| Compound | Functional | Formation enthalpy [eV atom⁻¹] | expt. |
|---|---|---|---|
| alpha-CdSO₄ | HSE06 hybrid DFT | -1.4 | formation enthalpy = -933.2 kJ/mol (powder, standard thermochemical table) |